Calculated properties

Crystal; Space group; Case; Theory; Result; experiment
BiTiRuO6; No. 149; (10-11) facet; r2SCAN meta-GGA; surface energy σ 0.78 J/m²; -
CsSc21Te32; No. 12; -; r2SCAN+rVV10; "Wulff-shape surface energy Σγ_hkl A_hkl/ΣA_hkl 0.19 J/m²; percentage of total facet area from the dominant form in the equilibrium morphology 72 %; Wulff shape flatness 5.4; equilibrium crystal shape (ECS) elongation 1.15; formation energy E_f of 5 nm NPs -1.298 eV atom⁻¹"; -
Ni7Cu4Zn; No. 173; -; r2SCAN meta-GGA; incompressibility 181 GPa; -
Ac4O3I4; Pmm2; -; rev-vdW-DF2; magnetization M 0.00 μ_B/atom; -
FeCoSi2; No. 4; (011) facet; r2SCAN meta-GGA; surface energy σ 2.18 J/m²; -
CsCuTiSeS2; No. 20; -; r2SCAN+rVV10; incompressibility 23 GPa; -
CaTbGe3; No. 11; (001) facet; r2SCAN meta-GGA; surface energy σ 0.50 J/m²; -
scandium oxyiodide (ScOI); No. 59; -; rev-vdW-DF2; enthalpy of formation -2.65 eV atom⁻¹; -
Zr13Hg6N8; No. 164; (0001) facet; r2SCAN meta-GGA; r2SCAN E_ads(H2O, molecular) -0.26 eV; -
β-NaVO3; Pnma; -; HSE06 hybrid DFT; computed bandgap 4.69 eV; NaVO3 (C2/c): band gap = 3.1 eV (powder, 295 K, diffuse reflectance)
Ta2Mo16H3Te24; No. 2; (010) facet; r2SCAN meta-GGA; E_vac − E_F 5.01 eV; -
CaNi4Ga; Cmmm; -; r2SCAN meta-GGA; average volume per atom 13.9 Å³/atom; -
Y2Bi12GeRuO24; No. 148; -; HSE06 hybrid DFT; computed bandgap 2.19 eV; -
Ta6S; C2/c; -; r2SCAN meta-GGA; incompressibility 205 GPa; -
Y2HfS5; No. 62; (103) facet; r2SCAN+rVV10; surface energy σ 0.89 J/m²; -
Ag2Bi2SeS3; Imm2; -; r2SCAN+rVV10; magnetization M 0.00 μ_B/atom; -